[HSE06 with spin-orbit coupling] NaInSe2 [R-3m, no. 166], with r2SCAN cell and atomic positions: calculated direct gap E_g^dir = 1.99 eV
[PBE0] wolframite-type ZnWO4, with r2SCAN cell and atomic positions: calculated direct gap E_g^dir = 5.19 eV
[HSE06+D3] Zn2P2S6 [C2/m, no. 12]: calculated direct gap E_g^dir = 3.52 eV
[r2SCAN0] CsYHgSe3 [Cmcm, no. 63], structure relaxed with r2SCAN+rVV10: calculated direct gap E_g^dir = 3.25 eV; vs lab value: optical gap 2.54 eV (orthorhombic, single crystal, (001) face)
[r2SCANh] K2Ce(PO4)2 [I41/amd, no. 141], with r2SCAN cell and atomic positions: calculated direct gap E_g^dir = 2.70 eV; vs lab value: K2Ce(PO4)2 (P21/c): band gap 2.46 eV (optical absorption)
[r2SCANh] half-Heusler LiZnN: calculated direct gap E_g^dir = 1.78 eV; vs lab value: band gap 1.91 eV (at an unstated temperature)
[r2SCAN+D4] thenardite (Na2SO4): calculated direct gap E_g^dir = 6.03 eV
[PBE] ErCl3 [C2/m] (remark: 4f levels left out): calculated direct gap E_g^dir = 5.27 eV
[PBE] Os2Si3 [Pbcn]: calculated direct gap E_g^dir = 0.84 eV; vs lab value: band gap 2.3 eV (Ru2Si3 type, orthorhombic, 300 K, direct)
[LC-ωPBE] Li2In2SiSe6 [Cc, no. 9], structure relaxed with r2SCAN+rVV10: calculated direct gap E_g^dir = 7.11 eV; vs lab value: band gap 2.54 eV (powder)
[HSE06+D3] LaVO4 [P21/c, no. 14]: calculated direct gap E_g^dir = 5.41 eV
[vdW-DF-cx] NaBaP3O9 [P212121]: calculated direct gap E_g^dir = 5.62 eV
[HLE17] corundum (Al2O3), with r2SCAN cell and atomic positions: calculated direct gap E_g^dir = 7.02 eV; vs lab value: band gap 9.0 eV (sapphire, 300 K)
[r2SCAN+rVV10] Cs2KMnF6 [Fm-3m, no. 225]: calculated direct gap E_g^dir = 1.19 eV
[r2SCAN0] Rb3Ti3O(PO4)3(P2O7) [Pca21, no. 29]: calculated direct gap E_g^dir = 5.58 eV; vs lab value: band gap 3.54 eV (orthorhombic, UV-Vis diffuse reflectance)
[GLLB-SC] Hg3Se2Br2 [C2/m, no. 12], structure relaxed with r2SCAN+rVV10: calculated direct gap E_g^dir = 2.69 eV; vs lab value: band gap 2.22 eV (direct)
[HSE06+D3] RbAuCl4 [C2/c]: calculated direct gap E_g^dir = 3.29 eV
[r2SCAN0] GdVO4 [I41/amd]: calculated direct gap E_g^dir = 5.72 eV
[HISS] defect chalcopyrite HgIn2Se4, structure relaxed with r2SCAN+rVV10: calculated direct gap E_g^dir = 1.76 eV; vs lab value: band gap 1.58 eV (experimental column of Table 2)
[MS2] brannerite-type MgV2O6 [C2/m]: calculated direct gap E_g^dir = 2.91 eV
[LAK] CuSe3Br [Pmna, no. 53]: calculated direct gap E_g^dir = 1.52 eV
[r2SCAN0] Tl2TeI6 [P21/c], on the r2SCAN+rVV10 structure: calculated direct gap E_g^dir = 2.90 eV; vs lab value: optical gap 1.47 eV (optical)
[HSE06] IrSe2 [Pnma, no. 62]: calculated direct gap E_g^dir = 1.17 eV
[DD-RSH-CAM with spin-orbit coupling] sillenite Bi12TiO20, with r2SCAN cell and atomic positions: calculated direct gap E_g^dir = 4.17 eV